First-principles data

crystal & space group & case & theory & remark & result & observed \\
\hline
rhombohedral AlB$_{6}$N$_{7}$ & R3, rhombohedral & - & HSE06 & - & theoretical lowest direct band-gap energy E$_{dir}$ 5.385 eV & - \\
orthorhombic Sc$_{2}$TaVO$_{8}$ & Amm2, orthorhombic & - & DD-RSH-CAM & - & theoretical lowest direct band-gap energy E$_{dir}$ 6.441 eV & - \\
monoclinic C$_{5}$H$_{7}$N$_{3}$O$_{3}$ & P2$_{1}$/c, monoclinic & - & r2SCAN+rVV10 & - & theoretical lowest direct band-gap energy E$_{dir}$ 2.386 eV & - \\
triclinic ordered Zn$_{0.8}$Hg$_{0.2}$Se$_{0.2}$Te$_{0.8}$ & P1, triclinic & biaxially strained by +1.6% in the (001) plane & r2SCAN0 & - & theoretical lowest direct band-gap energy E$_{dir}$ 2.333 eV & - \\
rhombohedral ordered AlP$_{0.8}$Sb$_{0.2}$ & R3m, rhombohedral & - & HSE06 & - & theoretical lowest direct band-gap energy E$_{dir}$ 1.457 eV & - \\
monoclinic C$_{5}$H$_{10}$N$_{2}$Se$_{2}$ & C2/c, monoclinic & using the C$_{5}$H$_{10}$N$_{2}$S$_{2}$ cell parameters & r2SCAN+D3(BJ) & - & theoretical lowest direct band-gap energy E$_{dir}$ 2.819 eV & - \\
AuAlSiSe4 & I-4 & - & v2-sregTM & - & theoretical lowest direct band-gap energy E$_{dir}$ 1.910 eV & - \\
RbPbCl3 & R-3c & - & WC & - & theoretical lowest direct band-gap energy E$_{dir}$ 2.432 eV & - \\
cubic ZnTe & F-43m, cubic & - & GLLB-SC & - & theoretical lowest direct band-gap energy E$_{dir}$ 1.866 eV & band gap = 2.26 eV (bulk) \\
monoclinic C$_{6}$H$_{3}$Br$_{3}$ & C2/c, monoclinic & - & M06-2X & - & theoretical lowest direct band-gap energy E$_{dir}$ 6.924 eV & - \\
orthorhombic MgCdHgSe$_{3}$ & C222$_{1}$, orthorhombic & using the MgCdHgS$_{3}$ cell parameters & MN12-SX & - & theoretical lowest direct band-gap energy E$_{dir}$ 2.386 eV & - \\
orthorhombic I$_{3}$F & Cmc2$_{1}$, orthorhombic & - & LDA & - & theoretical lowest direct band-gap energy E$_{dir}$ 1.330 eV & - \\
coesite (SiO$_{2}$) & - & biaxially strained by -1% in the (100) plane & evGW0@r2SCAN & - & theoretical lowest direct band-gap energy E$_{dir}$ 9.579 eV; median energy of optical transitions 17.40 eV & unstrained SiO2 (P42/mnm): optical gap = 8.75 eV (single crystal, 290 K, optical absorption threshold) \\
orthorhombic CsY$_{2}$F$_{7}$ & Cmmm, orthorhombic & - & HSE06 & - & theoretical lowest direct band-gap energy E$_{dir}$ 8.909 eV & - \\
tetragonal ordered Ba$_{0.75}$Ca$_{0.25}$S & P4/mmm, tetragonal & - & HSEsol & - & theoretical lowest direct band-gap energy E$_{dir}$ 2.933 eV & - \\
As2S3 & Pnma & - & HSE06+D3(BJ) & - & theoretical lowest direct band-gap energy E$_{dir}$ 1.925 eV & As2S3 (phase not stated): smallest direct gap = 2.9 eV (single crystal, optical absorption and reflectivity) \\
tetragonal Sn$_{3}$Ge$_{3}$Se$_{5}$Te & P4mm, tetragonal & biaxially strained by +0.8% in the (001) plane & HSE06 & - & theoretical lowest direct band-gap energy E$_{dir}$ 0.582 eV; ΔE vs. the undeformed cell 1.263 meV atom⁻¹; mean in-plane stress (negative in compression) 1.077 GPa & - \\
orthorhombic InS & Pnnm, orthorhombic & strained +2.25% in shear between [010] and [100] & HSE06 & - & theoretical lowest direct band-gap energy E$_{dir}$ 2.457 eV; median energy of optical transitions 5.058 eV & unstrained InS (orthorhombic, Pnnm): smallest direct gap = 2.58 eV (single crystal, 10 K, optical absorption) \\
triclinic C$_{12}$H$_{12}$N$_{2}$Se$_{2}$ & P-1, triclinic & at 3 gigapascals & B3PW91 & - & theoretical lowest direct band-gap energy E$_{dir}$ 3.255 eV & - \\
K2CO3 & P21/m & on the lattice of Ag2CO3 & HSE06 & - & theoretical lowest direct band-gap energy E$_{dir}$ 7.172 eV & - \\
tetragonal Sr$_{2}$GaNbO$_{6}$ & I4/m, tetragonal & - & HSE06 & - & theoretical lowest direct band-gap energy E$_{dir}$ 5.046 eV & band gap = 3.8 eV (powder, diffuse reflectance) \\
HfZrSTeSe2 & Pm & - & r2SCAN+rVV10 & - & theoretical lowest direct band-gap energy E$_{dir}$ 0.390 eV & - \\
orthorhombic As$_{2}$Te$_{3}$ & Pnma, orthorhombic & - & r2SCANh & doubtful & theoretical lowest direct band-gap energy E$_{dir}$ 0.845 eV & As2Te3 (C2/m): band gap = 1.0 eV (298 K) \\
tetragonal Tl$_{2}$CuAuI$_{6}$ & I4/mmm, tetragonal & using the Cs$_{2}$CuAuI$_{6}$ cell parameters & CAM-B3LYP & - & theoretical lowest direct band-gap energy E$_{dir}$ 3.848 eV & - \\